* AgCuS (space group Cmcm): PET-OMat-S (machine-learned potential) lowest zone-center optical phonon frequency (negative if imaginary) 34.13 1/cm
* tin cadmium oxide SnCdO2 (space group P4/nmm): rev-vdW-DF2 cell volume per atom 17.9 Å^3/atom
* barium bismuth tantalum oxide Ba2BiTaO6 (space group Fm-3m): PW91 cell volume per atom 16.4 Å^3/atom
* cadmium mercury telluride CdHg2Te3 (space group Imm2), ε_biax = -3% in the (010) plane: Stillinger-Weber (force field) E_strained − E_unstrained 13.15 meV atom⁻¹, half-trace of the in-plane stress tensor (compression negative) -2.088 GPa
* ZrHfN2 (space group P-6m2): DFT (PBEsol) (remark: doubtful) average Fermi velocity 4.800 10⁵ m/s
* thallium manganese fluoride TlMnF3 (space group Pm-3m): DFT-LDA (remark: not the ground state) max. atomic spin moment ms 4.890 μB; vs experimental value: ordered moment = 4.9 μB (cubic perovskite, for Mn, 4.2 K, neutron diffraction)
* Ge1 Se2 Zn1, free-standing 2D crystal: DFT (PBEsol) (remark: doubtful) valence band maximum below the vacuum level 5.99 eV
* magnesium tin oxide MgSnO2 (space group I4mm): PBE+D3(BJ) lowest zone-center optical phonon frequency (negative if imaginary) 205.9 1/cm, average ε∞ 4.265, long-wavelength index of refraction (isotropic average) 2.065, birefringence Δn (ne − no) -0.012
* HfZr2CN2 (space group I4mm): MACE-MPA-0 (machine-learned potential) C44 146.0 GPa, Poisson's ratio (Voigt–Reuss–Hill average) 0.239, longitudinal wave velocity of the polycrystalline aggregate 7.284 km/s, transverse elastic wave velocity in the polycrystal 4.265 km/s, Debye temperature (elastic) 611.0 K
* ordered MoSe1.25Te0.75 (space group P3m1): HSE06@PBE computed minimum vertical band gap 1.390 eV
* Sr2NiTeO6 (space group I4/m), +1% uniaxial strain along [001]: MACE-MPA-0 (machine-learned potential) (remark: not the ground state) cell volume per atom 13.0 Å^3/atom; vs experimental value: unstrained Sr2NiTeO6 (C2/m): volume = 12.33 Å³/atom (diffraction)
* wurtzite Si0.5Ge0.5, 2 GPa: PET-OMAD-S (machine-learned potential) cell volume per atom 20.7 Å^3/atom
* ordered Si0.5Ge2.5N4 (space group Pm), -0.5% [010] uniaxial strain: PET-MAD-S 1.6 (machine-learned potential) cell volume per atom 11.9 Å^3/atom
* Ru-Pt-Ag-Al compound RuPtAgAl (space group F-43m): AM05 cell volume per atom 14.5 Å^3/atom
* klockmannite CuSe (space group P63/mmc), +1.6% [0001] uniaxial strain: DFT (PBEsol) average strain perpendicular to the loading direction -0.208 %
* scandium chloride ScCl3 (space group R-3), ε_biax = +1.5% in the (0001) plane: r2SCAN+rVV10 (remark: doubtful) conduction-band effective mass 4.57 m₀
* zinc gallium oxide Zn3Ga2O6 (space group R3m): MACE-MPA-0 (machine-learned potential) C44 48.66 GPa, Poisson's ratio (Voigt–Reuss–Hill average) 0.360, longitudinal wave velocity of the polycrystalline aggregate 6.152 km/s, transverse elastic wave velocity in the polycrystal 2.878 km/s, Debye temperature (elastic) 426.1 K
* Au-Cu-Sn compound Au3CuSn2 (space group Immm): r2SCAN meta-GGA cell volume per atom 19.3 Å^3/atom
* magnesium copper oxide MgCu4O5 (space group R3m): DFT (PBE) cell volume per atom 11.8 Å^3/atom
* Co2 Ge1 Ni2 Si3 (space group Pm): DFT (PBE) cell volume per atom 12.4 Å^3/atom
* Ga8 N5 P3 (space group P3m1), ε_biax = -1.5% in the (0001) plane: PET-OMAD-S+D3(BJ) (machine-learned potential) cell volume per atom 13.7 Å^3/atom
* Hf4 S3 Se3 Te2, free-standing 2D crystal: DFT (PBE) computed energy gap 0.00 eV
* BC8 Si, ε_biax = -2% in the (001) plane: PET-OMAD-S (machine-learned potential) lowest zone-center optical phonon frequency (negative if imaginary) 96.17 1/cm
* C2 Hf1 N2 Nb2 Ti1 (space group P3m1), -1% [11-20] uniaxial strain: DFT-LDA cell volume per atom 10.5 Å^3/atom
* tin selenide SnSe, free-standing 2D crystal: DFT (PBEsol) CBM depth below vacuum 3.49 eV
* ordered AlAs0.5Sb0.5 (space group P-4m2): DFT (PBEsol) cell volume per atom 25.9 Å^3/atom
* K3Cd2Cl7 (space group I4/mmm): DFT (PBE) conduction-band effective mass 0.44 m₀
* Ti-Mo-Co compound TiMoCo2 (space group Fm-3m): DFT (PBE) lowest zone-center optical phonon frequency (negative if imaginary) 187.4 1/cm
* AuCu3-type ScIn3 (space group Pm-3m): r2SCAN meta-GGA (remark: doubtful) density of states within about 0.2 eV of the Fermi energy 0.486 states/eV per atom, average Fermi velocity 6.053 10⁵ m/s
* ordered Ta0.5Nb0.5Si2 (space group P2): SCAN density of states within about 0.4 eV of the Fermi energy 0.293 states/eV per atom
* westerveldite (FeAs), 5 GPa: DFT (PBE) max. atomic spin moment ms 1.013 μB; vs experimental value: FeAs (MnP type, Pnma) at ambient pressure: ordered moment = 0.5 μB (for Fe, double helix magnetic order)
* indium gallium oxide InGaO3 (space group Cm), ε_biax = +2.4% in the (001) plane: DFT (PBEsol) conduction-band effective mass 0.17 m₀